r2SCAN gives NiAg2Sn2 (space group P-6m2) (remark: without LO-TO splitting) a highest optical phonon frequency at Γ of 198 1/cm.
HSE12s gives trigonal Fe7Al2 (space group P-3m1, #164) (biaxial ε_∥ = +3.6%, (0001) plane) a volume of 14.3 A^3/atom.
HSE03 gives rhombohedral Mg4ZnSe2Te3 (space group R3m, #160) a calculated band-gap energy of 1.74 eV.
HSE03 predicts that trigonal Pd2In3 (space group P-3m1, #164) has an electronic DOS in a window of about ±0.2 eV centered on the Fermi energy of 0.267 states/eV per atom.
PBEsol predicts that tetragonal LaLuV2O8 (space group I-4m2, #119) (in the LuInV2O8 lattice) has a calculated direct gap E_g,dir of 3.035 eV.
r²SCAN+SOC predicts that hexagonal CuZnIn2 (space group P63/mmc, #194) has an electronic DOS in a window of about ±0.2 eV centered on the Fermi energy of 0.336 states/eV per atom.
PBEsol gives monoclinic Ag3SiF7 (space group Cm, #8) (+4.5% biaxial strain in (100), no Poisson relaxation) (remark: without LO-TO splitting) a highest optical phonon frequency at Γ of 673 1/cm.
r2SCAN predicts that hexagonal NaCdP (space group P63/mmc, #194) has a calculated density of 4.079 g cm⁻³, a mean nearest-neighbour distance of 2.762 angstrom, a lattice parameter a of 4.360 angstrom, a lattice parameter c of 8.228 angstrom and a Na-site bond length averaged over the 12 nearest neighbours of 3.251 angstrom.
r2SCAN gives trigonal In2AlN3 (space group P-3m1, #164) a frequency of the lowest Γ-point optical mode (negative values denote imaginary frequencies) of 115.9 1/cm, an average κ_L at 300 K of 8.094 W/m-K, a lattice thermal conductivity perpendicular to the c axis at 300 K of 7.654 W/m-K, a lattice thermal conductivity κ_L along c at 300 K of 8.975 W/m-K and a κ_l,avg (300 K, no isotope scattering) of 8.100 W/m-K.
HISS gives trigonal MoBr6 (space group P-31m, #162) (at a pressure of 1.5 GPa) a calculated direct gap E_g,dir of 0.809 eV.
mBEEF gives antiperovskite Mn3ZnN (space group Pm-3m) an electronic DOS in a window of about ±0.4 eV centered on the Fermi energy of 0.381 states/eV per atom, a spin polarisation near the Fermi level of -57.59 % and a largest atomic spin magnetic moment of 3.477 μ_B. As measured, it has an ordered moment of 0.617 μB (cubic, for Mn, 4.2 K, Mn I site).
r2SCAN predicts that monoclinic V2Al3 (space group C2/m, #12) (+2% strain applied along the [001] axis) has an electronic DOS in a window of about ±0.2 eV centered on the Fermi energy of 0.355 states/eV per atom, a strain energy of 3.093 meV atom⁻¹ and a tension-positive uniaxial stress of 3.473 GPa.
PBEsol+D3(BJ)+U gives rhombohedral SrZnO2 (space group R-3m, #166) (at a pressure of 6 GPa) a frequency of the lowest Γ-point optical mode (negative values denote imaginary frequencies) of 108.5 1/cm.
r2SCAN predicts that tetragonal NbSbP2O10 (space group P4mm, #99) (biaxial ε_∥ = -1.6%, (001) plane) has a relative change in the (001) interplanar spacing of 0.851 %.
PBEsol gives monoclinic In2AsSb (space group Cm, #8) a volume of 31.3 A^3/atom.
HSE06 predicts that MgZn3Se2Te2 (space group P3m1) has a frequency of the lowest Γ-point optical mode (negative values denote imaginary frequencies) of 32.11 1/cm.
PBEsol predicts that rhombohedral CdSe (space group R3m, #160) (-3% strain applied along the [1-100] axis) (remark: without LO-TO splitting) has a highest optical phonon frequency at Γ of 199 1/cm.
HSE06 predicts that orthorhombic Y2AgGe (space group Amm2, #38) has a volume of 24.3 A^3/atom.
TPSSh gives tetragonal In5AlN6 (space group P-4m2, #115) a calculated direct gap E_g,dir of 0.535 eV.
LDA+SOC gives orthorhombic PtAgCu2 (space group Cmmm, #65) an electronic DOS in a window of about ±0.2 eV centered on the Fermi energy of 0.326 states/eV per atom.
PBEsol gives monoclinic Mg2VTaN4 (space group P2/m, #10) a volume of 9.8 A^3/atom.
PBEsol predicts that tetragonal ZnAl2SnN4 (space group I-4, #82) has a calculated band-gap energy of 1.71 eV.
PBEsol+D3(BJ) predicts that tetragonal Ga3AsSb2 (space group I-4m2, #119) has a calculated band-gap energy of 0.00 eV.
HSE12s gives Ag2NiAl3 (space group P4/mmm) a calculated band-gap energy of 0.00 eV.
r2SCAN predicts that rhombohedral Ga7AlSb8 (space group R3m, #160) (remark: without LO-TO splitting) has a highest optical phonon frequency at Γ of 327 1/cm.
r²SCAN+D3(BJ) predicts that trigonal TiSnTaS6 (space group P3m1, #156) (remark: without LO-TO splitting) has a highest optical phonon frequency at Γ of 393 1/cm.
PET-MAD-S 1.6 (machine-learned potential) gives La4Cu3Ge (space group Pmm2) (+1.6% biaxial strain in the (001) plane) (remark: without LO-TO splitting) a highest optical phonon frequency at Γ of 168 1/cm.
LDA gives Pb2HgO2I2 (space group C2/m) a bulk modulus B_0 of 39 GPa.
r2SCAN predicts that alpha-quartz GeO2 (space group P3121) (+1.6% uniaxial strain along [1-100]) (remark: without LO-TO splitting) has a highest optical phonon frequency at Γ of 946 1/cm. As measured, unstrained GeO2 (P3121) has a highest zone-centre phonon of 960 cm⁻¹ (Raman).
r2SCAN gives AgMgRhH6 (space group F-43m) a reciprocal of the direction-averaged inverse hole effective mass of 0.877 mₑ.
PBEsol gives monoclinic LaScTa2O8 (space group C2, #5) a calculated direct gap E_g,dir of 3.743 eV.
r2SCAN gives CaSnO3 (space group Cmcm) a distance from tin to the furthest atom in its first coordination sphere of 2.105 angstrom.